Calculated properties

1. trigonal Zn6S3SeTe2 (#156): HSEsol calculated electronic band gap 1.34 eV
2. O3-NaRhO2: GW (G0W0 from PBE) calculated electronic band gap 2.53 eV; vs experiment: band gap = 1.8 eV (298 K, UV-vis diffuse reflectance)